{"formula": "Y2CuSe", "sg": "P21/m", "case": "neutral Y interstitial, 32-atom cell", "xc": "AM05", "density of states within about 0.4 eV of the Fermi level [states/eV per atom]": 0.643}
{"formula": "Zr3Pd4Sb2As2", "sg": "I-42m", "xc": "DFT-PBEsol", "calculated band gap [eV]": 0.45}
{"formula": "orthorhombic Pd6MnCoPt2Ni14", "sg": "Fmm2", "xc": "DFT (r2SCAN)", "volume [Å³ per atom]": 12.3}
{"formula": "orthorhombic MnPd4Cu2Ni2", "sg": "Imm2", "xc": "MACE-MPA-0 (machine-learned potential)", "shear modulus (Hill average) [GPa]": 61.98, "Young's modulus (Hill average) [GPa]": 164.1, "highest zone-centre vibration of the computed cell [cm⁻¹]": 233.5, "energy of mixing from MnPd4Cu4 and MnPd4Ni4 in the I4/mmm structure [meV/atom]": 5.421, "Poisson's ratio (Hill average)": 0.324, "longitudinal speed of sound in a polycrystal [km/s]": 4.916}
{"formula": "orthorhombic Sr2MgPd3Ge4", "sg": "C222", "case": "La_Sr center, 1 in 6", "xc": "HISS", "density of states within about 0.4 eV of the Fermi level [states/eV per atom]": 0.369}
{"formula": "Pt2NiAl3", "sg": "P-4m2", "case": "Ga substituting for Pt, 1 in 8", "xc": "DFT (r2SCAN)", "density of states within about 0.4 eV of the Fermi level [states/eV per atom]": 0.504}
{"formula": "hexagonal Sc2ZrO", "sg": "P6_3/mmc", "xc": "DFT (r2SCAN)", "volume [Å³ per atom]": 17.4}
{"formula": "rhombohedral SrPdNiZn", "sg": "R3m", "case": "Zn_Pd^0 center, 32-atom cell, from the pure elements", "xc": "hybrid DFT (HSE06)", "remark": "doubtful: it includes the strain energy of another functional's geometry", "defect formation energy [eV]": 0.81}
{"formula": "monoclinic Cr2MnZnF8 (100) surface", "sg": "C2/m", "case": "6.8 Å film", "xc": "r2SCAN+rVV10", "remark": "not the ground state", "net moment [μB per atom]": 1.08}
{"formula": "tetragonal LaIr2GeP (100) surface", "sg": "P4/nmm", "case": "4.1 Å film", "xc": "MS0", "remark": "doubtful: it includes the strain energy of another functional's geometry", "surface energy [J/m²]": 1.29}
{"formula": "In7RuSb8", "sg": "P-4m2", "case": "far pair", "xc": "MACE-MPA-0 (machine-learned potential)", "interaction energy of the pair (negative for attraction) [eV]": 0.187}
{"formula": "SrZn2As2", "case": "(100) film, about 8 Å thick (on the ordered crystal's own axes), with Sb for the outermost As", "xc": "DFT (r2SCAN)", "work function [eV]": 3.69}
{"formula": "tetragonal CaHf2Ir2 (100) surface", "sg": "I4/mmm", "case": "6.6 Å film", "xc": "hybrid DFT (HSE06)", "density of states within about 0.2 eV of the Fermi level [states/eV per atom]": 0.641}
{"formula": "tetragonal TaRu2Ge", "sg": "I4/mmm", "xc": "DFT-PBEsol", "elastic Debye temperature [K]": 335.9}
{"formula": "Rh3CuZn2", "case": "(010) film, about 13 Å thick ({110} on the underlying cubic axes), with Au for the outermost Cu", "xc": "DFT-PBEsol", "density of states within about 0.2 eV of the Fermi level [states/eV per atom]": 1.232}
{"formula": "tetragonal KNaLaNbO5", "sg": "P4/nmm", "case": "Ge_Nb center, 1 in 4", "xc": "r2SCAN+D3(BJ)-ATM", "substitution energy [eV]": 6.20}
{"formula": "LaZrSbO6", "sg": "P312", "case": "(11-20) surface, 5.4 Å film", "xc": "hybrid DFT (HSE06)", "calculated band gap [eV]": 4.34}
{"formula": "triclinic GeSi3C3Sn", "sg": "P1", "case": "P_C center (site 6 of 6), 1 in 12", "xc": "DFT (r2SCAN)", "substitution energy [eV]": 0.11}
{"formula": "tetragonal Ca2InBi5", "sg": "I4/mmm", "xc": "optB88-vdW", "density of states within about 0.4 eV of the Fermi level [states/eV per atom]": 0.515}
{"formula": "Cd2Hg3Se2Te3", "sg": "Cm", "case": "neutral Te vacancy (next to 4 Cd), 30-atom cell, from the pure elements", "xc": "DFT-PBEsol", "defect formation energy [eV]": 2.43}
{"formula": "tetragonal Nb14WFe", "sg": "P4/mmm", "case": "Fe_Nb^0 center (site 1 of 5), 32-atom cell", "xc": "r2SCAN+rVV10", "density of states within about 0.4 eV of the Fermi level [states/eV per atom]": 1.049}
{"formula": "monoclinic Ba3Au2Ge4 (001) surface", "sg": "C2/m", "case": "9.0 Å film", "xc": "hybrid DFT (HSE06)", "remark": "doubtful: it includes the strain energy of another functional's geometry", "surface energy [J/m²]": 0.74}
{"formula": "rhombohedral ordered Ga0.875Al0.125P0.5As0.5", "sg": "R3m", "case": "V_As^0 center (site 3 of 4), 48-atom cell", "xc": "SCAN", "largest spin moment on one atom [μB]": 0.097}
{"formula": "BaPdSn3", "sg": "I4mm", "case": "neutral Sn vacancy (8-fold site), 25-atom cell, from the pure elements", "xc": "r2SCAN+D3(BJ)", "remark": "doubtful: it includes the strain energy of another functional's geometry", "defect formation energy [eV]": 1.62}
{"formula": "Rb8K4As3P", "sg": "Imm2", "xc": "DFT (r2SCAN)", "energy of formation [eV per atom]": -0.41}
{"formula": "LaHfAu2Ga2", "sg": "Amm2", "xc": "AM05", "density of states within about 0.4 eV of the Fermi level [states/eV per atom]": 0.624}
{"formula": "L12 Pt3In", "case": "Ge_Pt center, 1 in 24", "xc": "DFT (r2SCAN)", "lattice constant a [Å]": 4.017, "mean distance from the doped site to its 12 nearest neighbours [Å]": 2.819, "change in volume per atom [%]": 0.176}
{"formula": "rhombohedral Fe7Pt6 (10-11) surface", "sg": "R-3m", "case": "8.1 Å film", "xc": "MEAM (force field)", "surface energy [J/m²]": 2.44}
{"formula": "tetragonal Fe3Co", "sg": "I4/mmm", "case": "V_Co^0 center, 32-atom cell", "xc": "DFT (r2SCAN)", "density of states within about 0.4 eV of the Fermi level [states/eV per atom]": 0.536, "spin polarisation near the Fermi level [%]": -51.71, "net spin moment of the cell [μB]": 76.85, "largest spin moment on one atom [μB]": 2.940}
{"formula": "orthorhombic ordered Cd0.8Zn0.2S0.8Se0.2 (100) surface", "sg": "Imm2", "case": "8.1 Å film", "xc": "PET-OMAD-S (machine-learned potential)", "surface energy [J/m²]": 0.39}
{"formula": "melilite-type Sr2CoGe2O7", "xc": "RS-DDH", "calculated widest gap near the Fermi level [eV]": 4.371, "calculated gap between filled and empty levels [eV]": 4.371, "largest spin moment on one atom [μB]": 2.607, "measured": "ordered moment 2.81 μB (for Co, 2.5 K, neutron powder diffraction)"}
{"formula": "rhombohedral FeCuBi2O6", "sg": "R3", "xc": "DFT-PBEsol", "remark": "not the ground state", "largest spin moment on one atom [μB]": 2.053}